Calculated properties

Compound  Space group  Case  measured  Theory  Remark  Result
KO₃Ta  Pm3̄m  ε_biax = +1.5% in the (001) plane  -  PET-MAD-S 1.6 (machine-learned potential)  -  strain energy 7.506 meV atom⁻¹; direction-averaged in-plane stress σip (positive for tension) 6.151 GPa
AuSb₂  Pa3̄  8 GPa  AuSb2 (Pa-3) at ambient pressure: volume = 24.60 Å³/atom (diffraction)  PET-OMAD-S (machine-learned potential)  -  cell volume per atom 23 A^3/atom
AlGaN₂  P3m1  -  -  PBE+D3  -  cell volume per atom 11 A^3/atom
C₂TaW  Pmm2  -  -  PBEsol  -  DOS within ~0.2 eV of EF 0.606 states/eV per atom; mean Fermi velocity ⟨vF⟩ 3.697 10⁵ m/s; Drude ħω_p (rms average over x, y and z) 5.095 eV; ρ × λ (directional average) 8.285 10⁻¹⁶ Ω m²
ORb  P6₃/mmc  -  ORb (Immm): density = 3.65 g/cm³ (273 K)  PBEsol  -  density ρ 4.106 g cm⁻³; average distance from each atom to its closest neighbor 2.201 angstrom; a-axis lattice constant 4.529 angstrom; unit cell dimension c 9.240 angstrom; avg. NN distance at the Rb site (6 neighbors) 2.881 angstrom
cubic diamond (C)  -  -  band gap = 5.4 eV (diamond, 298 K)  GW (G0W0@PBE)  -  calculated energy gap 5.5 eV
TiPtAl2  P3m1  -  -  PBEsol  without LO-TO splitting  highest optical phonon frequency at Γ 338 1/cm
CdS₂Zn  P4̄m2  2 GPa  -  PBEsol  -  harmonic mean of the directional hole effective masses 0.321 m_0
CNbV  P3m1  -  -  PBEsol  without LO-TO splitting  highest optical phonon frequency at Γ 654 1/cm
Hf₂Si  I4/mcm  in the Hf₂Ge lattice  -  PBEsol  -  DOS within ~0.2 eV of EF 0.442 states/eV per atom; Drude ħω_p (rms average over x, y and z) 3.616 eV; basal-plane Drude plasma energy ħω_p 2.815 eV; c-axis Drude plasma frequency 4.837 eV; ρ × λ (directional average) 18.15 10⁻¹⁶ Ω m²; resistivity–mean free path product in the basal plane 27.46 10⁻¹⁶ Ω m²
HfNiGe  F-43m  -  -  PBE  without LO-TO splitting  highest optical phonon frequency at Γ 240 1/cm
alpha-CTa₂  P3̄m1  -  -  r2SCAN  -  ρλ figure of merit for c-axis transport 19.70 10⁻¹⁶ Ω m²
Ruddlesden-Popper O₄Sr₂Ti  -  ε_biax = -3% in the (001) plane  -  rigid-ion Morse (force field)  -  strain energy 16.90 meV atom⁻¹; direction-averaged in-plane stress σip (positive for tension) -6.983 GPa
GeSi3  R3m  -  -  PBEsol  -  a-axis lattice constant 3.880 angstrom; unit cell dimension c 19.00 angstrom; density ρ 3.155 g cm⁻³; average distance from each atom to its closest neighbor 2.363 angstrom
SrLi  Pm-3m  -  -  PBEsol+D3(BJ)  -  E_f 0.0 eV atom⁻¹
SnSi7  P3m1  -  -  PBEsol  -  second-order elastic constant C33 188.4 GPa; second-order elastic constant C44 40.69 GPa; isotropic Poisson ratio (VRH) 0.266; Vickers hardness predicted by an empirical model 6.924 GPa; isotropic aggregate VP 6.880 km s⁻¹; polycrystalline transverse sound velocity 3.887 km s⁻¹
beta-cristobalite-type GeO2  I-42d  -  GeO2 (amorphous): Poisson's ratio = 0.192, longitudinal speed of sound = 3510 m/s, or 3.51 km/s, transverse speed of sound = 2.21 km/s (290 K); GeO2 (tetragonal, P42/mnm): Debye temperature = 870 K  PBEsol  -  second-order elastic constant C33 47.91 GPa; second-order elastic constant C44 18.24 GPa; isotropic Poisson ratio (VRH) 0.232; isotropic aggregate VP 3.744 km s⁻¹; polycrystalline transverse sound velocity 2.212 km s⁻¹; elastic-constant Debye temperature TD 289.0 K
Heusler Ni₂ScSn  -  -  volume = 15.10 Å³/atom (diffraction)  LDA  -  cell volume per atom 14 A^3/atom
HfN₃Nb₂  I4/mmm  -  -  optB88-vdW  doubtful  DOS within ~0.2 eV of EF 0.409 states/eV per atom
calcite-type CMgO₃  -  ε_biax = -1% in the (0001) plane  -  PBE+D4  -  calculated energy gap 4.9 eV
Ga₂NP  P3m1  -  -  PBEsol  without LO-TO splitting  highest optical phonon frequency at Γ 562 1/cm
AgCuSn  F4̄3m  -  -  revPBE  -  cell volume per atom 21 A^3/atom
GaInN₂  P3m1  ε_biax = +2.4% in the (0001) plane  -  GLLB-SC  -  conduction-band effective mass 0.09 m_0
c-BN  -  ε_biax = -2% in the (001) plane  -  BLYP  -  harmonic mean of the directional hole effective masses 0.536 m_0; strain energy 14.21 meV atom⁻¹; direction-averaged in-plane stress σip (positive for tension) -18.64 GPa